orthorhombic H2 I1 Li1 S1 (space group Pmma, no. 51) by r2SCAN+rVV10 shifted to the HSE06 gap -> threshold energy for direct absorption of 1 per micrometer 4.98 eV, computed offset of the absorption onset above the band gap 0.28 eV, threshold energy for direct absorption of 10 per micrometer 5.21 eV, optical absorption coefficient for vertical transitions at a wavelength of 589 nm 0.00 per μm, ideal solar conversion efficiency of a 0.5 micron thick PV cell without phonon-assisted absorption 0.0 %
triclinic C20H18O (space group P-1, no. 2) by r2SCAN+rVV10 -> average electron effective mass 8.70 m₀
tetragonal Fe5 V4 Zn1 (space group P4/mmm, no. 123) by DFT (r2SCAN) -> largest sphere-integrated spin magnetic moment 2.53 μ_B
cubic antiperovskite Ca3SiO by DFT (r2SCAN) -> zz component of the Ca electric-field-gradient tensor in its principal axis system -3.89 ×10²¹ V/m², η_Q(Ca) 0.00, Ca quadrupolar coupling magnitude 3.84 MHz, maximum calcium nuclear quadrupole resonance (NQR) frequency 0.822 MHz, zz component of the Si electric-field-gradient tensor in its principal axis system 0.00 ×10²¹ V/m², zz component of the O electric-field-gradient tensor in its principal axis system 0.00 ×10²¹ V/m²
trigonal Cl6 K1 Mn1 V1 (space group P312, no. 149) by r2SCAN+U+rVV10 -> Bader volume averaged over K sites 21.5 Å³, Bader volume averaged over Mn sites 11.2 Å³, Bader volume averaged over V sites 9.3 Å³, Bader volume averaged over Cl sites 31.5 Å³
trigonal Br6 In1 Tl1 V1 (space group P-31c, no. 163) by r2SCAN+U+rVV10 -> m_n* parallel to the (001) plane 1.8 m₀, effective electron mass in the c direction 1.3 m₀
monoclinic C2 O6 Sb1 Tl1 (space group C2/c, no. 15) by r2SCAN with spin–orbit coupling -> spin splitting of the valence band 0.00 meV, valence-band spin-splitting strength α_v 0.00 eV Å, conduction-electron spin splitting 0.00 meV, conduction-band spin-splitting constant α 0.00 eV Å
hexagonal Br1 Rh2 Sr2 (space group P6_3/mmc, no. 194) by r2SCAN+rVV10 -> imaginary dielectric function ε_2 (interband only) at 0.5 eV 13, imaginary dielectric function ε_2 (interband only) at 0.75 eV 5.4, imaginary dielectric function ε_2 (interband only) at 1 eV 3.1, imaginary dielectric function ε_2 (interband only) at 1.25 eV 15, imaginary dielectric function ε_2 (interband only) at 1.5 eV 14, imaginary dielectric function ε_2 (interband only) at 2 eV 10
monoclinic O19 Sr7 W4 (space group C2/m, no. 12) by DFT (r2SCAN) -> m_h at 8° to [100] 8.4 m₀, m_h* (8° from c*) 13 m₀, hole mass along the b-axis 17 m₀
WRu3 (space group I4/mmm) by DFT (r2SCAN) -> Re(ε) at 633 nm -17, Im(ε) at 633 nm 38
rhombohedral Ac2 Ge1 Te1 (space group R-3m, no. 166) by r2SCAN+rVV10 -> average volume per atom 36.5 Å³/atom
trigonal F6 Hg1 Rb1 Sc1 (space group P312, no. 149) by r2SCAN shifted to the HSE06 gap -> zero-frequency electronic refractive index 1.47, clamped-ion dielectric permittivity ε(∞) 2.15, RI at 589 nm 1.48, Δn(λ → ∞) 0.036, birefringence (λ = 589 nm) 0.039, Abbe number (ν_d) 58
tetragonal Ba2 O4 Rh1 (space group I4_1/acd, no. 142) by DFT (r2SCAN) -> zz component of the Ba electric-field-gradient tensor in its principal axis system 1.79 ×10²¹ V/m², η_Q(Ba) 0.62, Ba quadrupolar coupling magnitude 10.2 MHz, maximum barium nuclear quadrupole resonance (NQR) frequency 5.43 MHz, zz component of the Rh electric-field-gradient tensor in its principal axis system -5.77 ×10²¹ V/m², η_Q(Rh) 0.00
tetragonal Co1 Pd1 Pt1 V1 (space group I-4m2, no. 119) by DFT (r2SCAN) -> zz component of the V electric-field-gradient tensor in its principal axis system -0.04 ×10²¹ V/m², zz component of the Co electric-field-gradient tensor in its principal axis system 4.25 ×10²¹ V/m², η_Q(Co) 0.00, Co quadrupolar coupling magnitude 43.2 MHz, maximum cobalt nuclear quadrupole resonance (NQR) frequency 9.25 MHz, zz component of the Pd electric-field-gradient tensor in its principal axis system -6.91 ×10²¹ V/m²
triclinic C8H9BO5 (space group P-1, no. 2) by r2SCAN+rVV10 -> average volume per atom 8.9 Å³/atom [experiment: volume = 9.34 Å³/atom (100 K, diffraction)]
monoclinic Cu1 Rh2 Zn1 (space group C2/m, no. 12) by DFT (r2SCAN) -> unscreened intraband plasma energy 5.91 eV, lowest bare plasma energy over all polarisations 4.35 eV, ħω of the lowest plasmon 21.78 eV, plasmonic figure of merit −ε′/ε″ at 633 nm 0.58, α_s (opaque sample) 29 %, T_vis of a 10 nm film 22 %